DFT results

Within DFT-r2SCAN, tetragonal Zr2Zn2In (#127) is found to have a shear modulus of 51 GPa and a Young's modulus of 133 GPa. tetragonal CaCu4Al8 (#139) was studied in r²SCAN+rVV10, where its elongation of the equilibrium shape equals 1.06, its flatness of the equilibrium shape equals 1, its share of the equilibrium shape on its main form of face equals 31 %, its mean surface energy of the equilibrium shape equals 1.381 J/m², its formation energy of a 5 nm particle equals -0.124 eV per atom and its sphericity of the equilibrium shape equals 0.96. Within r²SCAN+rVV10, cubic SnTe is found to have a volume of 32 Å³/atom. As measured, SnTe (Fm-3m) has a volume of 31.11 Å³/atom (diffraction). Within G0W0 from r²SCAN (with r²SCAN's spin-orbit coupling added), triclinic SrWN3 (#1) is found to have a calculated least direct gap by G0W0 with spin-orbit coupling of 2.24 eV and a calculated excess of the least direct gap over the band gap by G0W0 with spin-orbit coupling of 0.28 eV. Sc3MgIr4 (Im-3m) was studied in DFT-r2SCAN, where its shear modulus equals 85 GPa and its Young's modulus equals 219 GPa. Within DFT-r2SCAN, monoclinic Pa3Mn2Al3 (#12) (remark: the magnetic order is undecided) is found to have a magnetic moment of 0.0 μB/atom. Within DFT-r2SCAN, tetragonal ordered W0.875Mo0.125 (#123) is found to have a bulk modulus of 314 GPa. Within DFT-r2SCAN, the (001) tetragonal Mn3Al surface (#139) (remark: on the Mn side of (001), next to Mn) is found to have a barrier to splitting adsorbed N2 in r2SCAN of 1.46 eV and a transition-state energy for splitting N2 in r2SCAN of -0.082 eV. Fe3Ga3Si2 (P-1) was studied in DFT-r2SCAN, where its largest atomic moment equals 1.93 μB, its magnetisation equals 0.00 T, its size of the spin polarisation at Fermi level equals 0.00 % and its lead of parallel spins over the best other order equals -30 meV per magnetic atom. the (124) orthorhombic ordered AlSb0.25P0.75 surface (#38) was studied in r²SCAN+rVV10, where its surface energy equals 0.9 J/m2. Within DFT-r2SCAN, the (211) A-site-ordered perovskite SmCu3Mn4O12 surface is found to have a surface energy of 1.6 J/m2. the (111) tetragonal Ti2CrRh surface (#123) was studied in DFT-r2SCAN, where its surface energy equals 2.5 J/m2.